First-principles data

orthorhombic ordered InP0.75As0.25 [Amm2] by GFN1-xTB (tight binding) => volume 26.9 Å³/atom
1T-hafnium diselenide [P-3m1], (0001) biaxial strain, ε = +0.8% by B3PW91 => computed band gap 1.44 eV; vs measured: unstrained HfSe2 (P-3m1): band gap 1.1 eV
monoclinic VNaF4 [P21/c] by PBE+U => computed gap between filled and empty bands at the mesh's k-points, which can be wider than the band gap (0 if under 0.1 eV) 2.13 eV
monoclinic ZrHf3S6Se2 [Pm], (001)-plane biaxial strain: +4.5%, cell clamped out of plane by HSE06 => computed band gap 1.61 eV
tetragonal CsNaSe [P4/nmm] by PBEsol => density 3.531 g/cm³, mean distance to the nearest neighbour 2.982 Å, lattice constant a 5.093 Å, lattice constant c 8.515 Å, mean distance from the Cs site to its 12 nearest neighbours 3.776 Å; vs measured: a = 4.99, c = 8.087 Å (diffraction)
ZrTi3O8 [Cm], +1.5% shear strain between [001] and [010] by vdW-DF-C09 (remark: doubtful: the cells may differ in a second way, such as a distortion that only some of them made, so their differences needn't come from the stated change) => computed smallest direct gap 2.640 eV
orthorhombic NbZr3O8 [Pmm2] by PBEsol => volume 10.9 Å³/atom
trigonal Sn2InAu [P-3m1] by PBE => energy of formation -0.08 eV/atom
orthorhombic NbTi [Pmm2] by PBE (remark: doubtful: it includes the strain energy of another functional's geometry) => energy of formation 0.13 eV/atom
full-Heusler TiRh2Mn by PBEsol => net moment 1.20 μB/atom
cubic FeSr2SO6 [Fm-3m] by PBEsol => density of states within about 0.2 eV of the Fermi level 0.438 states/eV per atom, spin polarisation near the Fermi level -96.57 %, largest spin moment on one atom 3.497 μB
trigonal Pb3Si [P3m1] by RPBE => density of states within about 0.2 eV of the Fermi level 0.439 states/eV per atom